{"formula": "monoclinic GaAlO3", "sg": "C2/m", "xc": "HSE06@PBE", "calculated smallest direct gap [eV]": 5.375, "experimental value": "GaAlO3 (alloy, R-3c): band gap = 6.45 eV (film, XPS energy-loss onset)"}
{"formula": "orthorhombic Ga2InN3", "sg": "Imm2, orthorhombic", "xc": "PBE", "shear modulus (Hill average) [GPa]": 81.37, "Young's modulus (Hill average) [GPa]": 207.0, "Poisson's ratio (Hill average)": 0.272, "Vickers hardness (empirical estimate) [GPa]": 12.29, "longitudinal speed of sound in a polycrystal [km/s]": 6.436}
{"formula": "TaRuS4", "sg": "P21/c", "case": "at 5 GPa", "xc": "PET-OMat-S (machine-learned potential)", "volume [Å³/atom]": 16}
{"formula": "CsVF4", "sg": "Pmmn", "xc": "PBE+U", "largest spin moment on one atom [μB]": 1.890}
{"formula": "RbKAu2", "sg": "Fm-3m", "xc": "PBEsol", "volume [Å³/atom]": 31}
{"formula": "rock-salt SnS", "sg": "Fm-3m", "case": "+2% biaxial strain in the (001) plane", "xc": "PBEsol", "volume [Å³/atom]": 24, "experimental value": "unstrained SnS (Fm-3m): volume = 24.39 Å³/atom (diffraction)"}
{"formula": "monoclinic MoTa5C6", "sg": "C2/m, monoclinic", "case": "+3.6% shear deformation between [010] and [001]", "xc": "PBEsol", "density of states within about 0.4 eV of the Fermi level [states/eV per atom]": 0.346, "energy relative to the unstrained cell [meV/atom]": 9.826, "shear stress [GPa]": 8.031}
{"formula": "orthorhombic NiHfSi2", "sg": "Pmn2_1, orthorhombic", "case": "+1.5% (001) biaxial strain", "xc": "PBEsol", "lattice constant a [Å]": 3.888, "lattice constant b [Å]": 5.700, "lattice constant c [Å]": 5.069, "density [g/cm³]": 8.673, "mean distance to the nearest neighbour [Å]": 2.456, "shortest distance from Ni to its first shell of neighbours [Å]": 2.381}
{"formula": "Sb2S3", "case": "two-dimensional (2D) nanosheet", "xc": "PBE+D3(BJ)", "ionization energy [eV]": 5.8}
{"formula": "β-SiC", "case": "uniaxial strain ∥ [001]: +1.2%", "xc": "EDIP (force field)", "volume [Å³/atom]": 10, "experimental value": "unstrained SiC (F-43m): volume = 10.35 Å³/atom (diffraction)"}
{"formula": "monoclinic NiFe4Mn3", "sg": "C2/m, monoclinic", "xc": "SevenNet-0 (machine-learned potential)", "remark": "doubtful: it relaxed to a cell whose proportions differ from the given one's by over 8%; without LO-TO splitting", "top optical phonon [cm-1]": 249}
{"formula": "hexagonal Mo2TaN3", "sg": "P-6m2, hexagonal", "xc": "LDA", "density of states within about 0.2 eV of the Fermi level [states/eV per atom]": 0.451}
{"formula": "Ba2HfZrO6", "sg": "P4/mmm", "case": "at 6 GPa", "xc": "MACE-MPA-0 (machine-learned potential)", "volume [Å³/atom]": 15}
{"formula": "monoclinic NiCoIr2Si4", "sg": "Pm, monoclinic", "xc": "r2SCAN", "remark": "doubtful", "density of states within about 0.2 eV of the Fermi level [states/eV per atom]": 0.223}
{"formula": "tetragonal ordered Ge0.8Sn0.2", "sg": "I-4m2, tetragonal", "xc": "LDA", "elastic Debye temperature [K]": 320.1}
{"formula": "tetragonal ordered Hf0.5Ti0.5O2", "sg": "I4_1md, tetragonal", "case": "+1.5% (001) biaxial strain", "xc": "GW (G₀W₀@PBE)", "calculated smallest direct gap [eV]": 4.077}